Computed values

Compound  Space group  Case  Method  Remark  Result  lab value
CrVO3  R32  -1% biaxial strain in the (0001) plane  DFT (PBE)  -  theoretical band-gap energy 0.00 eV  -
zinc-blende indium bismuthide  -  under biaxial strain of +1% in the (110) plane  DFT (PBEsol)  -  volume 38.0 Å^3/atom  unstrained InBi (P4/nmm): volume 29.88 Å³/atom (diffraction)
ordered Cd0.8Zn0.2O  R-3m  under biaxial strain of +0.8% in the (0001) plane  DFT (PBEsol)  -  strain along the (0001) plane normal -0.835 %  -
HfTaCo6Al4  Pmm2  -  DFT (PBE)  -  E_form -0.47 eV/atom  -
ordered CdSe0.5Te0.5  R3m  -  DFT (r2SCAN)  -  wavenumber of the lowest-lying optical phonon at the Brillouin zone centre (negative if imaginary) 30.92 1/cm  -
ordered In0.75Ga0.25P0.25As0.75  R3m  -  DFT (PBE)  -  lattice constant a 4.258 Å; lattice parameter c 41.89 Å; calculated density 5.074 g/cm^3; mean NN distance 2.584 Å  -
ordered Ge0.25Si0.75  P3m1  under biaxial strain of -1.2% in the (0001) plane  Tersoff (force field)  -  energy difference ΔE with respect to the unstrained lattice 3.922 meV/atom; avg. in-plane stress (+ = tension) -2.568 GPa  -
HfNbO4  Pc  -  DFT (PBEsol)  -  volume 10.6 Å^3/atom  -
ordered Zr0.5Ti0.5Se1.5Te0.5  -  2D form  DFT (PBEsol)  doubtful  electron work function 5.10 eV  -
SnSi2Ge3  P3m1  at 3 GPa  DFT (PBE)  -  density of states within about 0.2 eV of the Fermi energy 0.052 states/eV per atom  -
CdCu3O4  Pm  at 5 GPa  revPBE+D3(BJ)  -  N(E_F) 0.516 states/eV per atom  -
InGa3Al3N7  Cm  -  PET-OMAD-S (machine-learned potential)  -  arithmetic mean of the Voigt and Reuss shear moduli 92.98 GPa; Young's modulus (Voigt–Reuss–Hill average) 237.5 GPa; Poisson's ratio ν_H in the Hill approximation 0.277; empirical Vickers hardness estimate 14.04 GPa; v_L (polycrystal) 7.628 km/s; shear sound speed (polycrystalline) 4.234 km/s  -